DFT results

TaNb2CN2 [Cm] | DFT (PBE) | near-Fermi-level density of states (DOS, window half-width ≈ 0.2 eV): 0.455 states/eV per atom
HfTi4N5 [Immm], +3.6% shear strain between [010] and [001] | DFT (PBE) | near-Fermi-level density of states (DOS, window half-width ≈ 0.2 eV): 0.419 states/eV per atom | E_strain: 6.150 meV/atom | shear stress component: 5.417 GPa
KLaTiNbO6 [F-43m] | LDA (VWN) | near-Fermi-level density of states (DOS, window half-width ≈ 0.2 eV): 0.211 states/eV per atom
PdNiGeSi [Pmn21], +1% biaxial strain in the (100) plane | revPBE | near-Fermi-level density of states (DOS, window half-width ≈ 0.2 eV): 0.331 states/eV per atom | E_strain: 0.812 meV/atom | average in-plane stress (σxx + σyy)/2 (tensile > 0): 0.847 GPa
CaY2CrO6 [R-3], -3% biaxial strain in the (0001) plane, other dimensions held | BLYP | near-Fermi-level density of states (DOS, window half-width ≈ 0.2 eV): 0.550 states/eV per atom | electron spin polarization in an energy window around EF: 100 % | largest single-site spin moment (m_max): 1.845 μB
Sc3BN4 [I4/mmm] | DFT (PBE) | near-Fermi-level density of states (DOS, window half-width ≈ 0.2 eV): 0.029 states/eV per atom | polycrystalline shear modulus in the Voigt-Reuss-Hill approximation: 113.5 GPa | E_VRH: 278.6 GPa | elastic stiffness coefficient c11: 249.2 GPa | elastic stiffness coefficient c12: 58.02 GPa | elastic stiffness coefficient c13: 124.8 GPa
PbGe [P63mc] | DFT (PBEsol) | near-Fermi-level density of states (DOS, window half-width ≈ 0.2 eV): 0.150 states/eV per atom | mean Fermi velocity ⟨vF⟩: 4.169 10⁵ m/s | ΔE relative to I-4m2: 35.95 meV/atom
Rb2Cu2Cl3Br3 [Cm], +2% [100] uniaxial strain | DFT (LDA) | near-Fermi-level density of states (DOS, window half-width ≈ 0.2 eV): 0.675 states/eV per atom
Zr2NiZnGe2 [Immm], -2.4% equibiaxial strain in (010) | DFT (r2SCAN) | near-Fermi-level density of states (DOS, window half-width ≈ 0.2 eV): 0.419 states/eV per atom
VAu4 [I4/m], -2.4% equibiaxial strain in (110) | DFT (PBEsol) | near-Fermi-level density of states (DOS, window half-width ≈ 0.2 eV): 0.973 states/eV per atom | electron spin polarization in an energy window around EF: 71.20 % | largest single-site spin moment (m_max): 1.807 μB; vs measured: unstrained VAu4 (I4/m): ordered moment 1 μB (for V, pulsed-field magnetization)
LiPtF6 [R-3], -0.75% equibiaxial strain in (0001) | DFT (PBEsol) | near-Fermi-level density of states (DOS, window half-width ≈ 0.2 eV): 0.960 states/eV per atom | E_strain: 0.530 meV/atom | average in-plane stress (σxx + σyy)/2 (tensile > 0): -0.240 GPa
Li4NiHg2Sn [R3m] | LAK | near-Fermi-level density of states (DOS, window half-width ≈ 0.2 eV): 0.315 states/eV per atom
VWS3Se [P3m1], on the lattice of TaWS3Se | optB88-vdW | near-Fermi-level density of states (DOS, window half-width ≈ 0.2 eV): 0.338 states/eV per atom | electron spin polarization in an energy window around EF: -52.19 % | largest single-site spin moment (m_max): 0.688 μB
Pt4Pd2GeSi2 [Immm], +3% uniaxial strain along [010] | DFT (r2SCAN) | near-Fermi-level density of states (DOS, window half-width ≈ 0.2 eV): 0.320 states/eV per atom | E_strain: 5.632 meV/atom | σ_uniaxial (tensile > 0): 3.647 GPa
RuNi [R-3m], -1% equibiaxial strain in (0001) | WC | near-Fermi-level density of states (DOS, window half-width ≈ 0.2 eV): 1.374 states/eV per atom
Ta4VN5 [I4/m] | DFT (PBEsol) | near-Fermi-level density of states (DOS, window half-width ≈ 0.2 eV): 0.467 states/eV per atom | electron spin polarization in an energy window around EF: 28.32 % | largest single-site spin moment (m_max): 1.360 μB